r2SCAN+U run on CsNaMnAs2O6 in P21 finished: energy of the lowest non-ferromagnetic order relative to the ferromagnetic state = -3 meV per magnetic atom
the study of adsorption in HSE06 (starting from r2SCAN+rVV10's structures) run on cubic nickel zinc germanide (Ni2Zn3Ge) in Fd-3m, #227, (100) slab finished: ΔE_O* (HSE06) = 0.27 eV
HSE run on monoclinic magnesium zirconium fluoride (MgZrF6) in P21/c, #14 finished: theoretical minimum direct energy gap = 9.23 eV
r2SCAN+rVV10 run on Ag2In2GeSe6 in Cc finished: volume per atom = 26.1 Å^3/atom; vs observed: volume 25.76 Å³/atom (diffraction)
r2SCAN+U run on triclinic nickel hafnium oxide (NiHf11O24) in P-1, #2, element: O finished: O vacancy formation energy E_vac at the surface = -0.16 eV
r²SCAN run on SbB4As3O16 in R3 finished: magnetic moment = 0.00 μB per atom
r²SCAN run on tetragonal intermetallic VNiPt2 in I4/mmm, #139 finished: highest magnetic moment on any atom = 1.04 μ_B, magnetization = 0.00 T, abs(P(E_F)) = 0.00 %, energy of the lowest non-ferromagnetic order relative to the ferromagnetic state = -23 meV per magnetic atom
r2SCAN+D4 run on Li2H4SeO6 in C2/m finished: G = 41 GPa, Young's modulus = 99 GPa
r2SCAN+rVV10 run on CdBeTe2 in Pna21, (210) surface finished: γ_surf = 0.41 J/m^2
r2SCAN+rVV10 run on Gd2O3 in P63mc finished: heat of formation = -3.70 eV per atom; vs observed: Gd2O3 (Ia-3): formation enthalpy -1819.6 kJ/mol (298.15 K)
r2SCAN+rVV10 run on cubic cesium lead oxide (Cs2Pb2O3) in I213, #199 finished: B_0 = 24 GPa
r²SCAN run on tetragonal Gd3MgAlSi3O10N2 in I41/a, #88 finished: G = 103 GPa, Young's modulus = 257 GPa